Calculated properties

Q: What does MACE-MPA-0 (machine-learned potential) give for trigonal Ge7C in P3m1, No. 156?
A: The formation energy is 0.31 eV/atom.

Task: estimate the rev-vdW-DF2 result for Sr3Co2O5Cl2 in I4/mmm.
Answer: formation energy -2.20 eV/atom

Q: What does SevenNet-l3i5 (machine-learned potential) give for hexagonal Cu2TeSe in P-6m2, No. 187?
A: The formation energy is -0.07 eV/atom.

Task: estimate the DFT (PBE) result for Ba2CaCl6 in I4/mmm.
Answer: formation energy -2.43 eV/atom

Task: estimate the DFT (r2SCAN) result for trigonal SnHf3O8 (tin hafnium oxide) in P3m1, No. 156 (remark: doubtful: it includes the strain energy of another functional's geometry).
Answer: formation energy -3.01 eV/atom

Task: estimate the DFT (PBE) result for orthorhombic PtNi5Si3 (platinum nickel silicide) in Amm2, No. 38.
Answer: formation energy -0.52 eV/atom

Q: What does rVV10 give for trigonal Mn2PI in P3m1, No. 156?
A: The formation energy is -0.10 eV/atom.

Q: What does PET-OMat-S (machine-learned potential) give for TaNbP2 in Cm?
A: The formation energy is -0.95 eV/atom.

Task: estimate the PET-MAD-S 1.6 (machine-learned potential) result for orthorhombic TiSi4C5 in Imm2, No. 44.
Answer: formation energy -0.28 eV/atom

Task: estimate the MS2 result for monoclinic PdNi3GeSi3 in Pm, No. 6 (remark: doubtful: it includes the strain energy of another functional's geometry).
Answer: formation energy -0.35 eV/atom

Task: estimate the DFT-LDA result for cubic Ni2CuSn intermetallic in F-43m, No. 216 (remark: doubtful: it includes the strain energy of another functional's geometry).
Answer: formation energy -0.05 eV/atom

Task: estimate the DFT (PBE) result for orthorhombic Ag6ZnSi (silver zinc silicide) in Pmm2, No. 25.
Answer: formation energy 0.06 eV/atom

Q: What does SevenNet-0 (machine-learned potential) give for rhombohedral Li4CaCdSn2 intermetallic in R-3m, No. 166?
A: The formation energy is -0.42 eV/atom.

Q: What does DFT (PBEsol) give for hexagonal HfNbC2 (hafnium niobium carbide) in P-6m2, No. 187?
A: The formation energy is -0.62 eV/atom.

Q: What does rev-vdW-DF2 give for monoclinic SnMoTe4 (tin molybdenum telluride) in P2/m, No. 10?
A: The formation energy is -0.08 eV/atom.

Task: estimate the PET-OMat-S (machine-learned potential) result for LiAlCl4 in P-42c.
Answer: formation energy -1.86 eV/atom

Task: estimate the DFT-LDA result for hexagonal HfN (hafnium nitride) in P6_3/mmc, No. 194 (starting from the NiAs-type structure) (remark: doubtful: it includes the strain energy of another functional's geometry).
Answer: formation energy -1.87 eV/atom
In experiments on HfN (B1, Fm-3m), the formation enthalpy is -88.2 kcal/mol, or -1.91 eV/atom (298 K).

Q: What does PET-OMat-S (machine-learned potential) give for trigonal Ag8Cu7Al intermetallic in P3m1, No. 156?
A: The formation energy is 0.07 eV/atom.

Task: estimate the DFT (PBE) result for Heusler MnRu2Si (remark: not the ground state; doubtful: it includes the strain energy of another functional's geometry).
Answer: formation energy -0.42 eV/atom

Task: estimate the PW91 result for Ni5AuZn6 in Pmmm (remark: doubtful: it includes the strain energy of another functional's geometry).
Answer: formation energy -0.26 eV/atom

Task: estimate the DFT (r2SCAN) result for TaNbO5 in Pm.
Answer: formation energy -3.01 eV/atom

Task: estimate the DFT (PBE) result for double perovskite Ba2ScTaO6 in Fm-3m, No. 225.
Answer: formation energy -3.19 eV/atom

Q: What does DFT (PBEsol) give for orthorhombic Nb2PbS (niobium lead sulfide) in Imm2, No. 44?
A: The formation energy is -0.30 eV/atom.

Q: What does DFT (PBE) give for rhombohedral FeNiGe2O6 in R-3, No. 148 (remark: not the ground state; doubtful)?
A: The formation energy is -1.22 eV/atom.

Task: estimate the PET-OMAD-S (machine-learned potential) result for tetragonal NbGe2 (niobium germanide) in I4/mmm, No. 139.
Answer: formation energy -0.36 eV/atom
Measurements on NbGe2 (hexagonal, P6222) find a formation enthalpy of -87.1 kJ/mol (298 K, derived from disproportionation temperature and thermodynamic data).

Q: What does DFT (PBE) give for tetragonal SrAgSeH in P4/nmm, No. 129?
A: The formation energy is -0.78 eV/atom.

Q: What does DFT (PBE) give for rhombohedral Mg3Mn18Sn7 intermetallic in R3, No. 146?
A: The formation energy is 0.29 eV/atom.

Task: estimate the r²SCAN+D3(BJ)+SOC result for hexagonal Th5Sn3 intermetallic in P6_3/mcm, No. 193 (remark: doubtful: it includes the strain energy of another functional's geometry).
Answer: formation energy -0.58 eV/atom
Experimentally, it has a formation enthalpy of -510.4 kJ/mol (298 K, direct synthesis calorimetry).

Task: estimate the SCAN result for TiVN2 in Pmm2.
Answer: formation energy -1.45 eV/atom

Task: estimate the SevenNet-0 (machine-learned potential) result for orthorhombic Mg3Hf2O7 (magnesium hafnium oxide) in Cmc2_1, No. 36.
Answer: formation energy -3.08 eV/atom

Task: estimate the DFT (r2SCAN) result for post-perovskite NaNiF3 (remark: doubtful: it includes the strain energy of another functional's geometry).
Answer: formation energy -2.58 eV/atom

Task: estimate the SevenNet-0 (machine-learned potential) result for T1-phase NaNbO3 in Cmcm.
Answer: formation energy -2.44 eV/atom
As measured, NaNbO3 (Pbcm) has a formation enthalpy of -1315.9 kJ/mol (298 K).